Simulation summary

* Ir2BaGe2 (I4/mmm), (001) surface: r²SCAN+rVV10 surface energy 0.96 J/m2
* LaRu3B2 (P6/mmm): DFT-PBE volume 13.7 Å³/atom; vs experiment: volume = 13.63 Å³/atom (diffraction)